Simulation summary

In experiments on SrH2 (Pnma), the volume is 14.93 Å³/atom (293 K, diffraction). DFT (PBE) gives orthorhombic strontium dihydride a volume of 15 A^3/atom.